monoclinic La₂Ti₃O₉ (C2/m)
functional: r²SCAN
bulk modulus: 201 GPa

orthoferrite EuFeO₃, 151Eu Mössbauer spectroscopy
functional: r²SCAN
isomer shift against EuF3 (Eu): -0.2 mm/s

tetragonal MnPd₄ (I4/m)
functional: r²SCAN
formation energy: -0.29 eV per atom

orthorhombic KAgCdSe₂ (Cmme)
functional: r2SCAN+rVV10
nearest neighbours (Ag–Se): 2.47 Å
nearest neighbours (Cd–Se): 2.71 Å
nearest neighbours (K–Se): 3.44 Å

hexagonal ScCoSb (P6₃mc)
functional: r²SCAN
volume: 18.2 Å³ per atom

Fr3Zn2F8 (R-3m)
functional: HSE
sizes of the largest moments within atomic spheres (F): 0.18 μB

BiFeO3 (R-3c)
functional: r2SCAN+U shifted to the HSE06 gap
refractive index at long wavelengths: 2.67
electronic permittivity: 7.13
refractive index at 589 nm: 2.87
birefringence at long wavelengths: 0.048
birefringence at 589 nm: 0.038
onset of direct absorption at 1 per μm: 2.79 eV
experiment: BiFeO3 (R3c): refractive index = 2.91 (at 1550 nm, 298 K, polycrystalline film, spectroscopic ellipsometry); BiFeO3 (R3c): size of the birefringence = 0.34 (at 550 nm, optically negative, 297 K, retardation measured on an oblique cut)

orthorhombic SrPdIn₂ (Cmcm)
functional: r²SCAN
interband ε2 (0.5 eV): 37
interband ε2 (0.75 eV): 32
interband ε2 (1 eV): 32
interband ε2 (1.25 eV): 28
interband ε2 (1.5 eV): 18
interband ε2 (2 eV): 14